Relaxed structures from a DFT study of interstitial N in Sc2O3 (Ia-3)

They can include metastable forms and reference structures, such as a clean host or a free molecule. Learned potentials proposed many of the starting structures, and made any amorphous part.

A periodic cell (NO48Sc32, charge -3), relaxed in r2SCAN with forces of up to 0.12 eV/Å left:
81
Lattice="0 0 -9.8336 0 9.8336 0 9.8336 0 0" pbc="T T T"
Sc 7.378 7.06 -9.822
Sc 2.301 2.679 -9.671
Sc 0.204 0.203 -9.638
O 3.79 1.361 -9.081
O 6.295 3.639 -8.906
O 1.396 6.198 -8.944
O 8.453 8.572 -8.859
O 5.83 6.331 -8.551
O 3.979 8.472 -8.567
N 1.378 1.378 -8.461
O 8.673 1.459 -8.529
O 0.755 3.789 -8.477
O 8.5 5.88 -8.464
O 6.198 0.896 -8.445
O 3.59 3.977 -8.428
O 1.311 8.674 -8.38
Sc 4.931 2.444 -7.767
Sc 9.802 7.355 -7.719
Sc 2.68 0.169 -7.537
Sc 7.708 0.003 -7.384
Sc 2.073 4.93 -7.396
Sc 7.018 4.921 -7.378
Sc 0.168 2.302 -7.161
Sc 4.87 7.411 -7.027
O 3.978 1.41 -6.251
O 8.506 4.046 -6.283
O 3.621 5.853 -6.311
O 6.196 8.888 -6.316
O 5.854 3.528 -6.219
O 0.934 6.292 -6.199
O 8.864 8.408 -6.181
O 1.362 0.758 -6.048
O 8.472 1.271 -5.86
O 1.412 3.588 -5.862
O 6.288 6.213 -5.857
O 3.556 8.505 -5.791
Sc 7.411 2.812 -4.968
Sc 4.895 9.832 -4.962
Sc 2.447 2.073 -4.908
Sc -0.001 4.877 -4.945
Sc 4.905 4.904 -4.937
Sc 2.462 7.016 -4.918
Sc 7.365 7.71 -4.912
Sc 9.81 9.815 -4.877
O 6.332 1.286 -4.01
O 3.53 3.621 -3.987
O 8.446 6.199 -3.986
O 1.376 8.498 -3.958
O 0.897 1.395 -3.642
O 8.889 3.523 -3.644
O 6.214 3.982 -3.552
O 3.984 6.287 -3.626
O 5.855 8.444 -3.641
O 3.641 0.933 -3.545
O 1.288 5.829 -3.509
O 8.536 8.851 -3.486
Sc 4.923 2.46 -2.822
Sc 0.017 7.375 -2.78
Sc 7.059 0.015 -2.463
Sc 7.711 4.928 -2.475
Sc 2.121 9.801 -2.483
Sc 2.812 4.87 -2.428
Sc 0.003 2.454 -2.131
Sc 4.928 7.364 -2.129
O 8.571 0.98 -1.388
O 1.272 3.979 -1.367
O 6.2 5.854 -1.393
O 3.659 8.863 -1.433
O 5.88 1.374 -1.34
O 4.048 3.556 -1.335
O 8.853 6.352 -1.304
O 0.979 8.452 -1.267
O 1.46 1.311 -1.167
O 8.407 3.659 -0.977
O 3.525 6.196 -0.951
O 6.353 8.535 -0.986
Sc 7.356 2.12 -0.038
Sc 4.879 4.894 -0.007
Sc 9.816 4.962 -0.03
Sc 2.455 7.709 -0.003
Sc 4.961 9.809 -0.024

A periodic cell (NO48Sc32, charge -1), relaxed in r2SCAN with forces of up to 0.24 eV/Å left:
81
Lattice="0 0 -9.8336 0 9.8336 0 9.8336 0 0" pbc="T T T"
Sc 7.361 2.097 -9.807
Sc 0.002 4.941 -9.832
O 3.535 1.301 -8.917
O 6.301 3.642 -8.892
O 1.391 6.223 -8.91
O 8.435 8.541 -8.889
O 0.931 3.546 -8.553
O 5.86 6.312 -8.557
O 3.991 8.435 -8.57
O 8.9 1.402 -8.518
O 6.207 0.934 -8.442
O 3.632 3.991 -8.45
O 8.542 5.863 -8.44
O 1.296 8.884 -8.446
Sc 4.926 2.463 -7.747
Sc 0.007 7.376 -7.735
Sc 7.733 0.002 -7.379
Sc 2.116 4.94 -7.391
Sc 7.031 4.915 -7.377
Sc 2.838 9.828 -7.404
Sc 0.028 2.462 -7.029
Sc 4.927 7.38 -7.038
O 1.328 0.943 -6.385
O 4.042 1.361 -6.257
O 8.562 3.979 -6.308
O 3.643 5.862 -6.326
O 6.227 8.878 -6.324
O 5.87 3.517 -6.21
O 0.943 6.318 -6.212
O 8.903 8.433 -6.215
O 8.465 1.288 -5.865
O 1.44 3.657 -5.912
O 6.318 6.196 -5.875
O 3.542 8.54 -5.875
Sc 2.546 2.134 -4.982
Sc 0.032 9.815 -4.99
Sc 7.402 2.809 -4.911
Sc 0.034 4.884 -4.903
Sc 4.936 4.921 -4.923
Sc 2.472 7.022 -4.926
Sc 7.383 7.708 -4.919
Sc 4.944 9.826 -4.921
O 6.361 1.283 -3.98
O 3.572 3.643 -4
O 8.458 6.168 -4.009
O 1.422 8.543 -4.02
N 1.152 1.674 -3.653
O 8.874 3.537 -3.608
O 3.988 6.308 -3.635
O 5.837 8.428 -3.641
O 3.718 0.923 -3.547
O 6.217 3.985 -3.535
O 1.306 5.851 -3.534
O 8.48 8.769 -3.524
O 0.103 0.838 -3.171
Sc 4.938 2.447 -2.826
Sc 0.008 7.381 -2.825
Sc 2.064 0.081 -2.503
Sc 2.82 4.902 -2.475
Sc 7.73 4.926 -2.473
Sc 7.046 9.823 -2.458
Sc 4.899 7.394 -2.115
Sc 9.801 2.502 -2.029
O 1.301 4.036 -1.363
O 6.2 5.862 -1.406
O 3.612 8.918 -1.411
O 8.441 0.904 -1.253
O 5.829 1.402 -1.292
O 3.984 3.528 -1.303
O 8.887 6.322 -1.301
O 0.924 8.441 -1.294
O 3.519 6.211 -0.951
O 1.37 1.322 -0.868
O 8.419 3.651 -0.91
O 6.299 8.542 -0.945
Sc 4.906 0.007 -0.031
Sc 9.827 0.004 -0.002
Sc 2.454 2.832 -0.002
Sc 4.918 4.927 -0.015
Sc 7.371 7.029 -0.01
Sc 2.448 7.749 -0.034

A periodic cell (NO48Sc32, charge +1), relaxed in r2SCAN with forces of up to 0.38 eV/Å left:
81
Lattice="0 0 -9.8336 0 9.8336 0 9.8336 0 0" pbc="T T T"
O 3.631 1.338 -8.977
O 6.292 3.661 -8.917
O 1.378 6.248 -8.881
O 8.499 8.576 -8.881
O 8.738 1.521 -8.584
O 0.927 3.547 -8.575
O 5.862 6.329 -8.553
O 4.049 8.439 -8.597
O 6.185 0.943 -8.455
O 3.618 4.006 -8.462
O 8.52 5.832 -8.467
O 1.373 8.734 -8.085
N 1.176 0.332 -8.006
Sc 4.939 2.502 -7.762
Sc 9.736 7.276 -7.657
Sc 3.097 0.025 -7.428
Sc 7.704 0.029 -7.391
Sc 2.101 4.913 -7.389
Sc 6.997 4.933 -7.39
Sc 9.725 2.541 -7.092
Sc 4.935 7.372 -7.019
O 1.122 0.69 -6.598
O 8.53 4.018 -6.321
O 3.621 5.859 -6.319
O 6.204 8.916 -6.318
O 3.978 1.441 -6.202
O 5.853 3.546 -6.219
O 0.929 6.262 -6.188
O 8.858 8.423 -6.188
O 8.441 1.308 -5.871
O 1.366 3.541 -5.901
O 6.309 6.218 -5.858
O 3.581 8.537 -5.822
Sc 4.938 0.003 -4.896
Sc 2.522 2.168 -4.893
Sc 7.365 2.825 -4.927
Sc 0.01 4.907 -4.898
Sc 4.92 4.94 -4.929
Sc 2.463 7.038 -4.93
Sc 7.365 7.721 -4.912
Sc 9.766 9.793 -4.887
O 6.324 1.306 -3.99
O 3.513 3.646 -3.995
O 8.459 6.216 -3.981
O 1.382 8.55 -3.968
O 0.952 1.402 -3.741
O 8.886 3.527 -3.648
O 3.984 6.321 -3.636
O 5.865 8.46 -3.63
O 3.639 0.966 -3.52
O 6.2 3.999 -3.535
O 1.295 5.865 -3.52
O 8.548 8.897 -3.513
Sc 4.929 2.48 -2.815
Sc 0.017 7.379 -2.786
Sc 2.112 0.01 -2.469
Sc 7.035 0.023 -2.474
Sc 2.815 4.937 -2.463
Sc 7.721 4.939 -2.472
Sc 0.011 2.491 -2.152
Sc 4.932 7.39 -2.129
O 8.553 0.981 -1.418
O 1.297 3.997 -1.417
O 6.208 5.878 -1.401
O 3.637 8.895 -1.425
O 5.86 1.409 -1.331
O 3.987 3.552 -1.306
O 8.894 6.334 -1.293
O 0.952 8.479 -1.214
O 1.393 1.322 -1.001
O 8.451 3.657 -0.979
O 6.349 8.564 -0.966
O 3.515 6.228 -0.947
Sc 4.961 0.024 -0.06
Sc 9.774 0.124 -0.012
Sc 7.336 2.175 -0.049
Sc 2.467 2.813 -0.016
Sc 0.01 4.934 -0.034
Sc 4.913 4.945 -0.012
Sc 7.383 7.051 -0.015
Sc 2.5 7.705 -0.027

A periodic cell (NO48Sc32, charge +1, atomic moments summing to 1.5 μB), relaxed in r2SCAN with forces of up to 0.40 eV/Å left:
81
Lattice="0 0 -9.8336 0 9.8336 0 9.8336 0 0" pbc="T T T"
O 1.46 6.18 -8.99
O 3.535 1.317 -8.908
O 6.329 3.659 -8.91
O 8.471 8.561 -8.855
O 8.892 1.431 -8.57
O 0.965 3.531 -8.567
O 4.011 8.474 -8.555
O 6.206 0.976 -8.45
O 3.653 4.006 -8.459
O 8.573 5.811 -8.533
O 5.888 6.343 -8.543
O 1.332 8.905 -8.489
Sc 0.139 7.277 -7.943
Sc 4.919 2.507 -7.744
Sc 2.817 0.028 -7.389
Sc 7.681 0.103 -7.438
Sc 2.142 4.917 -7.388
Sc 7.036 4.95 -7.39
Sc 0.013 2.498 -7.047
Sc 4.934 7.403 -7.031
O 1.292 0.972 -6.301
O 8.554 4.013 -6.328
O 3.636 5.891 -6.332
O 1 6.341 -6.289
O 8.553 7.392 -6.306
O 3.987 1.437 -6.226
O 5.866 3.549 -6.227
N 9.119 8.518 -6.225
O 6.284 8.905 -6.248
O 8.442 1.308 -5.882
O 1.398 3.664 -5.869
O 3.554 8.587 -5.875
O 6.246 6.204 -5.824
Sc 4.921 0.072 -4.936
Sc 2.491 2.157 -4.939
Sc 7.376 2.85 -4.93
Sc 4.888 4.921 -4.938
Sc 9.832 4.961 -4.948
Sc 2.471 7.073 -4.946
Sc 0.039 0.182 -4.807
Sc 7.142 7.653 -4.715
O 6.324 1.33 -3.985
O 3.517 3.659 -3.982
O 1.387 8.614 -3.991
O 8.413 6.218 -3.939
O 8.916 3.548 -3.654
O 0.984 1.473 -3.61
O 1.288 5.909 -3.565
O 3.986 6.346 -3.64
O 5.754 8.519 -3.567
O 8.503 8.914 -3.604
O 3.64 0.982 -3.539
O 6.209 4.008 -3.54
Sc 4.925 2.499 -2.817
Sc 0 7.41 -2.835
Sc 2.137 0.036 -2.455
Sc 7.016 0.058 -2.451
Sc 7.729 4.927 -2.464
Sc 2.815 4.955 -2.481
Sc 0.012 2.5 -2.111
Sc 4.905 7.391 -2.076
O 8.559 0.954 -1.42
O 1.308 3.99 -1.434
O 6.223 5.888 -1.403
O 3.638 8.937 -1.393
O 5.863 1.433 -1.295
O 3.996 3.567 -1.303
O 8.922 6.337 -1.307
O 0.947 8.472 -1.31
O 8.45 3.636 -0.967
O 3.542 6.236 -0.952
O 1.402 1.313 -0.942
O 6.329 8.58 -0.933
Sc 0.014 4.899 -0.058
Sc 0.015 0.032 -0.018
Sc 4.922 0.029 -0.01
Sc 7.383 2.149 -0.026
Sc 2.482 2.832 -0.02
Sc 4.936 4.945 -0.011
Sc 7.397 7.047 -0.015
Sc 2.505 7.772 -0.039

A periodic cell (NO48Sc32, charge +3), relaxed in r2SCAN:
81
Lattice="0 0 -9.8336 0 9.8336 0 9.8336 0 0" pbc="T T T"
O 3.549 1.283 -8.915
O 6.292 3.632 -8.902
O 8.497 8.521 -8.868
O 1.349 6.314 -8.847
O 8.872 1.456 -8.633
O 0.931 3.575 -8.571
O 3.936 8.406 -8.572
O 3.617 3.979 -8.455
O 8.502 5.789 -8.455
O 5.838 6.313 -8.548
O 6.202 0.933 -8.443
O 1.217 9.086 -8.136
Sc 4.93 2.498 -7.738
Sc 9.684 7.182 -7.658
Sc 3.171 0 -7.375
Sc 7.743 0.002 -7.377
Sc 2.121 4.917 -7.378
Sc 6.96 4.918 -7.376
N 0.478 9.829 -7.372
Sc 9.685 2.65 -7.096
Sc 4.931 7.337 -7.013
O 1.217 0.726 -6.596
O 8.503 4.043 -6.3
O 3.617 5.856 -6.298
O 6.203 8.903 -6.312
O 3.938 1.428 -6.18
O 5.838 3.522 -6.205
O 0.931 6.259 -6.183
O 8.872 8.381 -6.121
O 8.498 1.315 -5.883
O 1.35 3.519 -5.908
O 6.292 6.203 -5.85
O 3.553 8.55 -5.837
Sc 4.944 0.003 -4.873
Sc 7.355 2.812 -4.906
Sc 0.001 4.906 -4.874
Sc 4.915 4.93 -4.911
Sc 2.453 7.031 -4.906
Sc 7.332 7.683 -4.887
Sc 2.519 2.192 -4.832
Sc 9.682 9.814 -4.726
O 6.323 1.287 -3.982
O 3.515 3.646 -3.968
O 8.45 6.196 -3.965
O 1.354 8.564 -3.974
O 0.954 1.399 -3.693
O 8.882 3.517 -3.638
O 3.968 6.308 -3.63
O 5.84 8.444 -3.625
O 3.641 0.967 -3.5
O 6.196 3.978 -3.529
O 1.292 5.855 -3.516
O 8.511 8.862 -3.446
Sc 4.933 2.477 -2.788
Sc 0.005 7.336 -2.782
Sc 2.134 0.001 -2.46
Sc 6.972 0 -2.46
Sc 2.808 4.918 -2.458
Sc 7.704 4.918 -2.46
Sc 0.002 2.501 -2.136
Sc 4.93 7.357 -2.132
O 8.511 0.972 -1.472
O 1.291 3.979 -1.406
O 6.196 5.857 -1.39
O 3.641 8.87 -1.419
O 5.839 1.392 -1.292
O 3.968 3.524 -1.29
O 8.882 6.318 -1.283
O 0.954 8.439 -1.223
O 8.449 3.64 -0.955
O 3.515 6.189 -0.951
O 1.353 1.271 -0.946
O 6.321 8.547 -0.937
Sc 9.68 0.026 -0.188
Sc 2.518 7.642 -0.089
Sc 7.332 2.152 -0.035
Sc 2.452 2.804 -0.013
Sc 0.002 4.93 -0.047
Sc 4.914 4.906 -0.009
Sc 7.356 7.022 -0.012
Sc 4.943 9.831 -0.044

A periodic cell (NO48Sc32, charge -2, atomic moments summing to 0.8 μB), relaxed in r2SCAN:
81
Lattice="0 0 -9.8336 0 9.8336 0 9.8336 0 0" pbc="T T T"
Sc 7.378 7.055 -9.828
Sc 2.367 2.752 -9.697
Sc 0.153 0.143 -9.633
O 3.758 1.344 -9.072
O 6.296 3.638 -8.911
O 1.395 6.194 -8.939
O 8.456 8.572 -8.861
O 5.835 6.321 -8.554
O 3.995 8.46 -8.577
O 6.194 0.896 -8.45
O 8.685 1.458 -8.53
O 0.799 3.749 -8.524
O 8.508 5.874 -8.467
N 1.382 1.339 -8.371
O 3.597 3.976 -8.425
O 1.321 8.678 -8.375
Sc 4.944 2.446 -7.765
Sc 9.809 7.352 -7.714
Sc 2.784 0.105 -7.518
Sc 7.701 0.007 -7.377
Sc 2.076 4.94 -7.389
Sc 7.023 4.918 -7.383
Sc 0.099 2.385 -7.135
Sc 4.885 7.395 -7.03
O 3.981 1.404 -6.252
O 8.524 4.026 -6.298
O 3.62 5.857 -6.313
O 6.194 8.885 -6.314
O 5.857 3.526 -6.219
O 0.934 6.295 -6.196
O 8.869 8.419 -6.183
O 1.319 0.799 -6.149
O 8.46 1.281 -5.857
O 1.406 3.597 -5.87
O 6.293 6.206 -5.861
O 3.541 8.525 -5.832
Sc 7.399 2.81 -4.955
Sc 2.447 2.073 -4.925
Sc 0 4.887 -4.933
Sc 4.904 4.903 -4.936
Sc 2.46 7.03 -4.921
Sc 7.367 7.709 -4.917
Sc 4.899 9.828 -4.947
Sc 9.815 9.821 -4.894
O 6.319 1.288 -4.006
O 3.521 3.616 -3.99
O 8.446 6.199 -3.987
O 1.386 8.521 -3.957
O 0.921 1.391 -3.628
O 8.891 3.52 -3.64
O 3.981 6.291 -3.636
O 5.855 8.443 -3.644
O 3.632 0.932 -3.544
O 6.203 3.979 -3.543
O 1.288 5.842 -3.511
O 8.541 8.864 -3.506
Sc 4.911 2.454 -2.818
Sc 0.014 7.385 -2.786
Sc 7.061 0.014 -2.468
Sc 7.71 4.926 -2.477
Sc 2.109 9.82 -2.462
Sc 2.806 4.879 -2.443
Sc 0 2.454 -2.117
Sc 4.924 7.364 -2.134
O 8.572 0.966 -1.382
O 1.281 3.976 -1.373
O 6.196 5.849 -1.395
O 3.65 8.865 -1.433
O 5.878 1.377 -1.34
O 3.996 3.526 -1.301
O 8.855 6.352 -1.309
O 0.964 8.462 -1.261
O 1.438 1.315 -1.055
O 8.416 3.654 -0.976
O 3.525 6.191 -0.957
O 6.352 8.533 -0.991
Sc 7.355 2.119 -0.04
Sc 4.891 4.902 -0.011
Sc 9.817 4.966 -0.039
Sc 2.454 7.703 -0.008
Sc 4.965 9.809 -0.04

A periodic cell (NO48Sc32, atomic moments summing to 0.7 μB), relaxed in r2SCAN with forces of up to 0.25 eV/Å left:
81
Lattice="0 0 -9.8336 0 9.8336 0 9.8336 0 0" pbc="T T T"
Sc 7.361 2.092 -9.819
Sc 2.452 2.824 -9.83
Sc 9.828 4.935 -9.815
Sc 9.823 9.831 -9.828
O 3.526 1.288 -8.913
O 6.302 3.63 -8.896
O 1.39 6.218 -8.9
O 8.436 8.537 -8.906
O 5.853 6.299 -8.551
O 3.982 8.429 -8.566
O 6.206 0.924 -8.459
O 8.901 1.392 -8.53
O 0.927 3.527 -8.54
O 3.626 3.981 -8.444
O 8.535 5.859 -8.431
O 1.288 8.889 -8.432
Sc 4.937 2.462 -7.763
Sc 9.832 7.354 -7.746
Sc 2.11 4.936 -7.389
Sc 7.03 4.902 -7.373
Sc 2.831 9.812 -7.399
Sc 7.708 9.822 -7.396
Sc 0.014 2.446 -7.016
Sc 4.919 7.364 -7.037
O 1.334 0.939 -6.286
O 4.076 1.335 -6.274
O 8.558 3.956 -6.298
O 3.637 5.85 -6.312
O 6.206 8.872 -6.32
O 5.864 3.509 -6.208
O 0.939 6.319 -6.203
O 8.855 8.379 -6.243
O 8.453 1.248 -5.878
O 1.43 3.65 -5.902
O 6.32 6.192 -5.871
O 3.528 8.529 -5.872
Sc 2.642 2.2 -5.081
Sc 0.002 9.691 -5.059
Sc 7.396 2.787 -4.908
Sc 0.019 4.892 -4.896
Sc 4.951 4.927 -4.913
Sc 2.474 7.013 -4.92
Sc 7.361 7.699 -4.911
Sc 4.934 9.801 -4.921
O 6.327 1.271 -3.979
O 3.587 3.65 -4.003
O 8.452 6.187 -3.993
O 1.427 8.568 -3.989
O 3.638 0.931 -3.567
N 1.223 1.993 -3.575
O 8.871 3.543 -3.6
O 3.985 6.306 -3.629
O 5.85 8.422 -3.629
O 8.528 8.834 -3.553
O 6.22 3.968 -3.525
O 1.297 5.858 -3.526
O 0.218 1.093 -3.417
Sc 4.931 2.451 -2.819
Sc 0.002 7.375 -2.815
Sc 2.804 4.895 -2.462
Sc 7.724 4.928 -2.466
Sc 7.045 9.824 -2.461
Sc 2.13 0.01 -2.444
Sc 4.91 7.367 -2.111
Sc 9.778 2.522 -1.98
O 6.195 5.856 -1.402
O 3.611 8.909 -1.414
O 8.48 0.911 -1.301
O 5.835 1.389 -1.297
O 3.976 3.519 -1.302
O 1.298 4.05 -1.322
O 8.888 6.329 -1.293
O 0.943 8.448 -1.297
O 1.384 1.294 -0.919
O 8.4 3.665 -0.893
O 3.516 6.207 -0.946
O 6.296 8.539 -0.945
Sc 4.913 0.003 -0.02
Sc 4.913 4.919 -0.011
Sc 7.364 7.023 -0.007
Sc 2.449 7.727 -0.012

A periodic cell (NO48Sc32, charge +2, atomic moments summing to 0.8 μB), relaxed in r2SCAN with forces of up to 0.30 eV/Å left:
81
Lattice="0 0 -9.8336 0 9.8336 0 9.8336 0 0" pbc="T T T"
O 3.551 1.297 -8.922
O 6.284 3.659 -8.91
O 1.368 6.249 -8.882
O 8.527 8.563 -8.886
O 8.76 1.513 -8.612
O 0.933 3.554 -8.591
O 5.864 6.33 -8.553
O 4.031 8.435 -8.575
O 6.166 0.952 -8.451
O 3.62 3.994 -8.466
O 8.515 5.812 -8.472
N 0.963 0.137 -7.984
O 1.451 8.697 -7.963
Sc 4.926 2.51 -7.749
Sc 9.72 7.228 -7.656
Sc 7.711 0.034 -7.402
Sc 2.115 4.913 -7.394
Sc 6.988 4.928 -7.389
Sc 3.18 9.825 -7.356
Sc 9.703 2.601 -7.116
Sc 4.955 7.354 -7.013
O 1.149 0.713 -6.767
O 8.522 4.04 -6.314
O 3.628 5.863 -6.316
O 6.211 8.926 -6.315
O 3.956 1.44 -6.177
O 5.845 3.539 -6.214
O 0.935 6.254 -6.192
O 8.875 8.438 -6.195
O 8.487 1.317 -5.89
O 1.362 3.529 -5.915
O 6.319 6.218 -5.857
O 3.603 8.549 -5.812
Sc 4.96 0.013 -4.867
Sc 2.533 2.209 -4.853
Sc 7.372 2.825 -4.928
Sc 0.015 4.913 -4.893
Sc 4.931 4.95 -4.919
Sc 2.463 7.038 -4.927
Sc 7.374 7.721 -4.918
Sc 9.759 9.798 -4.866
O 6.336 1.31 -3.986
O 3.526 3.668 -3.977
O 8.472 6.228 -3.982
O 1.387 8.562 -3.979
O 0.965 1.406 -3.75
O 8.887 3.537 -3.656
O 3.984 6.331 -3.637
O 5.876 8.458 -3.629
O 3.653 0.984 -3.501
O 6.21 4.002 -3.54
O 1.303 5.874 -3.523
O 8.557 8.909 -3.515
Sc 4.944 2.497 -2.799
Sc 0.022 7.375 -2.787
Sc 2.128 0.015 -2.472
Sc 7.02 0.02 -2.477
Sc 2.82 4.949 -2.457
Sc 7.719 4.951 -2.476
Sc 0.013 2.512 -2.171
Sc 4.935 7.388 -2.13
O 8.53 1.006 -1.467
O 1.299 3.998 -1.427
O 6.208 5.883 -1.397
O 3.636 8.891 -1.416
O 5.85 1.405 -1.319
O 3.986 3.552 -1.298
O 8.896 6.342 -1.296
O 0.954 8.48 -1.204
O 1.373 1.317 -1.002
O 8.449 3.664 -0.986
O 6.342 8.572 -0.952
O 3.519 6.228 -0.944
Sc 4.947 0.025 -0.057
Sc 9.711 0.114 -0.123
Sc 7.326 2.191 -0.051
Sc 0.013 4.938 -0.051
Sc 2.46 2.815 -0.029
Sc 4.916 4.942 -0.013
Sc 7.383 7.051 -0.018
Sc 2.504 7.689 -0.035

A periodic cell (NO48Sc32, charge +3), relaxed in r2SCAN with forces of up to 0.22 eV/Å left:
81
Lattice="0 0 -9.8336 0 9.8336 0 9.8336 0 0" pbc="T T T"
O 3.539 1.319 -8.899
O 1.378 6.191 -8.909
O 8.479 8.544 -8.908
O 6.292 3.592 -8.828
O 5.959 6.452 -8.668
O 0.997 3.497 -8.552
O 3.981 8.464 -8.571
O 6.243 0.849 -8.48
O 8.907 1.386 -8.549
O 1.3 8.888 -8.452
O 8.573 5.842 -8.434
O 3.738 4.093 -8.152
Sc 4.95 2.209 -7.784
Sc 0.011 7.396 -7.742
Sc 1.897 4.91 -7.376
Sc 7.02 5.003 -7.445
Sc 2.796 9.792 -7.367
Sc 7.772 9.805 -7.385
N 4.606 4.77 -7.243
Sc 5.024 7.479 -7.103
Sc 9.81 2.423 -7.024
O 3.751 5.638 -6.501
O 5.094 3.8 -6.354
O 1.313 0.954 -6.31
O 8.371 3.926 -6.275
O 6.233 8.915 -6.315
O 4.025 1.314 -6.214
O 0.987 6.317 -6.196
O 8.923 8.425 -6.212
O 6.284 6.209 -5.862
O 3.549 8.431 -5.9
O 8.466 1.26 -5.849
O 1.309 3.632 -5.847
Sc 2.477 2.141 -4.92
Sc 9.801 4.939 -4.9
Sc 2.385 7.092 -4.851
Sc 7.395 7.729 -4.918
Sc 0.024 9.831 -4.924
Sc 4.913 9.792 -4.894
Sc 7.521 2.728 -4.797
Sc 4.989 5.045 -4.641
O 6.295 1.279 -3.993
O 8.424 6.199 -3.977
O 1.403 8.551 -3.973
O 3.536 3.679 -3.905
O 0.962 1.396 -3.643
O 8.937 3.509 -3.618
O 6.255 3.929 -3.578
O 3.91 6.381 -3.625
O 5.869 8.419 -3.639
O 3.631 0.952 -3.536
O 1.254 5.858 -3.516
O 8.56 8.899 -3.539
Sc 4.906 2.433 -2.792
Sc 9.819 7.388 -2.792
Sc 2.119 0.001 -2.471
Sc 7.047 0.002 -2.478
Sc 7.765 4.917 -2.451
Sc 2.763 4.926 -2.411
Sc 0.012 2.428 -2.112
Sc 4.919 7.417 -2.107
O 6.213 5.842 -1.477
O 8.559 0.938 -1.401
O 1.281 3.948 -1.392
O 3.63 8.894 -1.41
O 5.866 1.399 -1.295
O 8.924 6.281 -1.304
O 0.948 8.444 -1.296
O 3.98 3.53 -1.199
O 1.411 1.277 -0.954
O 6.327 8.553 -0.981
O 8.435 3.622 -0.943
O 3.562 6.197 -0.913
Sc 2.41 2.738 -0.071
Sc 5.027 4.962 -0.088
Sc 7.439 7.083 -0.058
Sc 4.932 9.801 -0.061
Sc 7.394 2.101 -0.011
Sc 9.822 4.904 -0.023
Sc 2.46 7.718 -0.011
Sc 0.009 9.823 -0.011

A periodic cell (NO48Sc32, charge +3), relaxed in r2SCAN with forces of up to 0.12 eV/Å left:
81
Lattice="0 0 -9.8336 0 9.8336 0 9.8336 0 0" pbc="T T T"
Sc 7.3 2.079 -9.805
Sc 2.504 2.812 -9.827
Sc 9.833 4.971 -9.809
Sc 7.352 7.038 -9.808
Sc 2.477 7.694 -9.817
Sc 4.92 9.812 -9.824
Sc 9.822 9.751 -9.794
O 3.518 1.28 -8.902
O 6.304 3.621 -8.901
O 1.389 6.208 -8.899
O 8.43 8.531 -8.878
O 8.897 1.392 -8.569
O 0.935 3.525 -8.58
O 3.632 3.976 -8.457
O 5.854 6.293 -8.548
O 3.973 8.434 -8.547
O 6.196 0.924 -8.443
O 8.553 5.843 -8.417
O 1.28 8.889 -8.418
Sc 4.916 2.456 -7.771
Sc 9.831 7.374 -7.747
Sc 2.154 4.947 -7.419
Sc 7.027 4.917 -7.384
Sc 2.805 9.812 -7.383
Sc 7.695 9.819 -7.388
Sc 0.005 2.457 -7.054
Sc 4.922 7.37 -7.04
O 3.645 5.86 -6.294
O 6.205 8.882 -6.297
O 1.313 0.969 -6.236
O 4.04 1.372 -6.244
O 5.824 3.515 -6.232
O 8.542 3.957 -6.231
O 0.985 6.38 -6.231
O 8.878 8.397 -6.214
O 8.45 1.257 -5.878
O 1.408 3.659 -5.935
O 6.329 6.197 -5.871
O 3.525 8.55 -5.865
Sc 2.653 2.172 -5.064
Sc 0.036 5.104 -5.054
Sc 7.244 2.724 -5.042
Sc 9.788 9.714 -5.027
Sc 4.952 4.953 -4.912
Sc 2.503 7.063 -4.904
Sc 7.343 7.702 -4.908
Sc 4.911 9.788 -4.911
O 6.274 1.254 -3.987
O 3.597 3.648 -4.007
O 8.447 6.158 -3.967
O 1.4 8.642 -3.95
N 0.587 2.99 -3.795
O 0.752 1.702 -3.699
O 9.157 3.303 -3.677
O 3.544 0.987 -3.564
O 6.35 3.923 -3.56
O 1.284 5.894 -3.556
O 3.984 6.305 -3.623
O 5.846 8.417 -3.622
O 8.55 8.889 -3.546
Sc 4.936 2.458 -2.806
Sc 0.007 7.392 -2.787
Sc 2.794 4.908 -2.479
Sc 7.01 9.803 -2.46
Sc 7.667 5.007 -2.402
Sc 2.196 9.767 -2.395
Sc 4.912 7.36 -2.103
Sc 9.766 2.404 -1.66
O 1.264 3.965 -1.374
O 6.195 5.855 -1.399
O 3.641 8.878 -1.396
O 8.515 0.878 -1.342
O 5.836 1.369 -1.295
O 3.977 3.527 -1.31
O 8.875 6.341 -1.27
O 0.968 8.415 -1.267
O 3.513 6.189 -0.952
O 1.408 1.245 -0.947
O 8.379 3.651 -0.95
O 6.3 8.531 -0.935
Sc 4.905 4.917 -0.004
